DFT results

## In4NPAs2 (Amm2, orthorhombic)
GFN1-xTB (tight binding) results
volume: 24.5 Å³ per atom

## CaHfF6 (Fm-3m)
r2SCAN results
volume: 19.2 Å³ per atom

## barium strontium hafnium oxide (Ba2SrHf3O9) (P-3m1, trigonal)
MACE-MPA-0 (machine-learned potential) results
volume: 14.6 Å³ per atom

## LaInO (P4/nmm)
rMS-RPBEl results
volume: 24.1 Å³ per atom

## BeAg2SiS4 (I-42m, tetragonal)
MACE-MPA-0 (machine-learned potential) results
volume: 19.5 Å³ per atom

## sodium indium selenide (NaInSe2) (P-3m1, trigonal)
HSE06 results
volume: 24.2 Å³ per atom
expt.: NaInSe2 (R-3m): volume 23.79 Å³/atom (diffraction)

## Ca-Rh-Ga compound CaRhGa (P4/nmm, tetragonal)
PBEsol results
volume: 20.6 Å³ per atom

## fcc zirconium
PBEsol results
volume: 22.3 Å³ per atom
expt.: Zr (Im-3m): volume 23.72 Å³/atom (diffraction)

## TiN (Pm-3m)
HSE06 results
volume: 11.5 Å³ per atom
expt.: TiN (Fm-3m): volume 9.49 Å³/atom (diffraction)

## Cs2HgBr3Cl (Cm, monoclinic)
HSE06 results
volume: 39.9 Å³ per atom

## GePbSi2C3Sn (Cm, monoclinic)
r²SCAN+SOC results
volume: 15.8 Å³ per atom

## gallium aluminum indium nitride (GaAlIn2N4) (Pc, monoclinic)
PBEsol results
volume: 13.0 Å³ per atom